Computed values

r2SCAN+rVV10 run on digadolinium carbide [R-3m] finished: largest atomic moment = 7.09 μB, magnetisation = 2.61 T, size of the spin polarisation at Fermi level = 2 %, lead of parallel spins over the best other order = 42 meV per magnetic atom [measured: saturation moment per atom 5.2 μB (anti-CdCl2-type layered rhombohedral, single crystal, 2 K, vibrating sample magnetometry)]
r2SCAN+U+rVV10 run on Tl3MnBr5 [C2/c] finished: largest atomic moment = 4.56 μB, magnetisation = 0.00 T, lead of parallel spins over the best other order = -4 meV per magnetic atom
r2SCAN+rVV10 run on Mn2FeCo3Si2 [P-4m2] finished: largest atomic moment = 2.90 μB, magnetisation = 1.22 T, size of the spin polarisation at Fermi level = 100 %, lead of parallel spins over the best other order = 841 meV per magnetic atom
DFT-r2SCAN run on CsFeS2 [Immm] finished: largest atomic moment = 3.27 μB, magnetisation = 0.00 T, lead of parallel spins over the best other order = -603 meV per magnetic atom
DFT-r2SCAN run on CoMn2F6 [P-31m] finished: largest atomic moment = 4.23 μB, magnetisation = 0.00 T, lead of parallel spins over the best other order = -19 meV per magnetic atom
DFT-r2SCAN run on Sc3Mn3SiP2 [P-62m] finished: largest atomic moment = 3.09 μB, magnetisation = 0.66 T, size of the spin polarisation at Fermi level = 16 %, lead of parallel spins over the best other order = 28 meV per magnetic atom
DFT-r2SCAN run on YMnIn [P3m1] finished: largest atomic moment = 4.01 μB, magnetisation = 0.00 T, size of the spin polarisation at Fermi level = 5 %, lead of parallel spins over the best other order = -115 meV per magnetic atom
r2SCAN+rVV10 run on iron oxyfluoride [P31m] finished: largest atomic moment = 3.76 μB, magnetisation = 0.61 T, lead of parallel spins over the best other order = -345 meV per magnetic atom [measured: FeOF (P42/mnm): ordered moment 4.8 μB (for Fe, 4.2 K)]